According to DFT (r2SCAN), SrSiTeO6 in P-6c2 (on the lattice of BaSiTeO6) has a ⟨dNN⟩ of 1.925 angstrom and a mean Sr-site bond distance (CN = 6) of 2.661 angstrom. According to r2SCAN0, Ag1 Al1 Te2 in P4_2/m has an average volume per atom of 37 Å³ per atom. Experimentally, Ag1 Al1 Te2 (I-42d) has a volume of 29.31 Å³/atom (diffraction). According to optB88-vdW, C4 Ge1 Hf1 Ti2 in P3m1 (remark: doubtful: it includes the strain energy of another functional's geometry) has a formation energy of -0.2 eV per atom. According to PET-MAD-S 1.6 (machine-learned potential), GeNbSi2C3Sn in Cm has a lowest ω_opt(Γ) (< 0 if imaginary) of 125.2 cm^-1. According to DFT (r2SCAN), cubic SrF2 has a formation energy of -4.3 eV per atom. In experiments on it, the formation enthalpy is -4.198 eV/atom (298 K). At the DFT (r2SCAN) level, ordered Sn0.5Ge0.5S2 in Cmmm shows a density of 4.076 g/cm^3, a ⟨dNN⟩ of 2.434 angstrom, a lattice constant a of 8.466 angstrom, a lattice parameter b of 8.481 angstrom, a c lattice constant of 3.626 angstrom and a mean S-site bond distance (CN = 3) of 2.494 angstrom. At the DFT (r2SCAN) level, Be4 O1 Se3 in P-43m shows a κl,avg (300 K) of 32.58 W m⁻¹ K⁻¹ and an isotopically pure lattice thermal conductivity κ_pure at 300 K, averaged over x, y and z of 35.96 W m⁻¹ K⁻¹. At the DFT-PBEsol level, C1 N3 Ta3 V1 in P3m1 (on the lattice of VW3CN3) shows a ρph(300 K) in the ab plane of 15.95 μΩ·cm, a phonon-limited resistivity along the c axis at 300 K of 124.3 μΩ·cm, a λe-ph of 0.249 and an electronic mean free path at T = 300 K of 7.122 nm. At the DFT (r2SCAN) level, beta-Nb2C shows an electrical resistivity at 300 K of 37 μΩ·cm. Measurements on Nb2C (hcp, P63/mmc) find a resistivity of 65 μΩ cm (298 K). According to DFT-PBEsol, Ca1 H6 Lu1 Na1 in P-6 has a c13 of 23.86 GPa, a c33 of 135.6 GPa, a c44 of 40.02 GPa, a Poisson's ratio from the Hill-averaged bulk and shear moduli of 0.200, a speed of sound (longitudinal, polycrystalline) of 4.955 km/s and an isotropic aggregate VS of 3.035 km/s. At the vdW-DF3-opt1 level, Hf3 S1 Se4 Te1 in P3m1 (remark: doubtful: it includes the strain energy of another functional's geometry) shows a formation energy of -1.3 eV per atom. At the DFT-PBEsol level, Al2 Ga1 In1 N4 in P-42m (+2.4% biaxial strain in the (110) plane) shows a lowest ω_opt(Γ) (< 0 if imaginary) of 153.9 cm^-1, a κl,avg (300 K) of 67.83 W m⁻¹ K⁻¹, a lattice thermal conductivity κ⊥ (normal to c) at 300 K of 73.72 W m⁻¹ K⁻¹, a c-axis κ_lat at 300 K of 56.03 W m⁻¹ K⁻¹ and an isotopically pure lattice thermal conductivity κ_pure at 300 K, averaged over x, y and z of 68.90 W m⁻¹ K⁻¹.